Calculated properties

According to DFT (LDA), orthorhombic Ti3CrCN (Amm2, No. 38) (spin spiral, turn angle 120°) has a mean atomic volume of 11 Å^3/atom. At the PET-OMAD-S (machine-learned potential) level, trigonal Ti3TaAl2C2 (P3m1, No. 156) shows a mean atomic volume of 14 Å^3/atom. According to r2SCAN+D3(BJ), monoclinic C8H2Cl4O4 (C2/m, No. 12) (at 4.5 gigapascals) (remark: doubtful) has an electron band mass of 2.04 m₀. According to DFT (r2SCAN), tetragonal Fe8Li3ZnGe4 (I4/mmm, No. 139) (remark: doubtful: it relaxed to a cell whose proportions differ from the given one's by over 8%) has a mean atomic volume of 14 Å^3/atom. At the WC level, orthorhombic ordered MgSe0.125Te0.875 (Fmm2, No. 42) (-1.5% equibiaxial strain in (100)) shows a calculated E_gap of 2.4 eV. According to DFT (r2SCAN), Hf2ZrVMn2Si4 (Cm) (+2.4% uniaxial strain along [010]) has a mean atomic volume of 15 Å^3/atom. According to r2SCAN+D3(BJ), orthorhombic SeO2 (P212121, No. 19) (at 2 gigapascals) (remark: doubtful) has a hole effective mass m_h* harmonically averaged over directions of 4.210 m₀. At the DFT-PBEsol level, orthorhombic Cs4Au2AsP (Amm2, No. 38) (under uniaxial strain of -2.4% in the [100] direction) shows a mean atomic volume of 34 Å^3/atom. According to DFT (r2SCAN), tetragonal BaYTi2O6 (P4/mmm, No. 123) has a calculated density of 5.719 g/cm^3, an average nearest-neighbor distance ⟨d_NN⟩ of 2.102 Å, an a-axis lattice constant of 3.940 Å, a c-axis lattice parameter of 7.817 Å and a mean distance between the yttrium site and the 12 closest atoms of 2.685 Å. According to DFT (r2SCAN), rhombohedral LaCuO3 (+1% equibiaxial strain in (0001)) has an a-axis lattice constant of 5.551 Å, a c-axis lattice parameter of 13.05 Å, a calculated density of 7.164 g/cm^3, an average nearest-neighbor distance ⟨d_NN⟩ of 2.063 Å, a minimum first-shell distance around Cu of 1.960 Å and a longest center-to-vertex distance in the Cu coordination polyhedron of 1.960 Å. Measurements on unstrained LaCuO3 (R-3c) find a = 5.499, c = 13.217 Å (diffraction). At the DFT (r2SCAN) level, CdO (Fm-3m) (+2.25% uniaxial strain along [001], other dimensions held) shows a wavenumber of the lowest-lying optical phonon at the Brillouin zone centre (negative if imaginary) of 208.5 cm^-1. According to DFT (r2SCAN), tetragonal VCo4Al3 (P4/mmm, No. 123) has a mean atomic volume of 12 Å^3/atom.